When orthorhombic La1 Mg1 Y2 (Immm) is calculated with r²SCAN, the total magnetic moment per atom is 0.00 μB/atom.
We ran r2SCAN+rVV10 on monoclinic Ba2 Te6 Tl3 U1 (C2/m) and found that its total magnetic moment per atom is 0.00 μB/atom.
We ran r²SCAN on monoclinic B3 Fe1 Rh6 (Cm) and found that its total magnetic moment per atom is 0.49 μB/atom. As measured, B3 Fe1 Rh6 (alloy, P63mc) has a saturation moment per atom of 0.36 μB (magnetisation measurement).
When orthorhombic Rh5 Sc6 Ti1 (Cmmm) is calculated with r²SCAN, the total magnetic moment per atom is 0.00 μB/atom.
When monoclinic Au2 Ga1 Ni1 O6 (C2/c) is calculated with r2SCAN+U, the total magnetic moment per atom is 0.00 μB/atom.
When triclinic Cl6 In2 Li1 Ti1 (P1̄) is calculated with r2SCAN+U, the total magnetic moment per atom is 0.00 μB/atom.
When tetragonal C1 Fe1 Sc2 Zn1 (P4/mmm) is calculated with r²SCAN, the total magnetic moment per atom is 0.00 μB/atom.
We ran r²SCAN on CePdIn5 (P4/mmm) and found that its total magnetic moment per atom is 0.00 μB/atom.
When FeCo2Zn (P4/mmm) is calculated with r²SCAN, the total magnetic moment per atom is 1.54 μB/atom.
We ran r²SCAN on Ag2InF6 (P42/mnm) and found that its total magnetic moment per atom is 0.11 μB/atom.
When triclinic Ca2 Cr5 La8 O30 Ti5 (P1̄) is calculated with r2SCAN+U, the total magnetic moment per atom is 0.00 μB/atom.
When monoclinic Li4 Mg1 O6 Re1 (C2) is calculated with r²SCAN, the total magnetic moment per atom is 0.00 μB/atom.
When tetragonal Br4 Cs2 I2 Pu1 (I4/mmm) is calculated with r2SCAN+rVV10, the total magnetic moment per atom is 0.00 μB/atom.
When monoclinic Li4 Ni1 O6 Rh1 (C2) is calculated with r2SCAN+U, the total magnetic moment per atom is 0.08 μB/atom.
When triclinic O32 Pd16 Sr3 (P1̄) is calculated with r²SCAN, the total magnetic moment per atom is 0.12 μB/atom.
When monoclinic Cl1 Cu4 Na1 O9 P2 (P2₁/c) is calculated with r²SCAN, the total magnetic moment per atom is 0.00 μB/atom.